Computed values

With GW (G0W0@PBE), we obtain for polar orthorhombic ZrO₂ ((100) in-plane biaxial strain of +2%) a computed Eg (direct) of 5.420 eV. As measured, unstrained ZrO2 (monoclinic, P21/c) has a smallest direct gap of 5.3 eV (electron energy loss spectroscopy).
Calculations on Ag₂AuSn in F4̄3m with rSCAN yield a computed bandgap energy of 0.00 eV.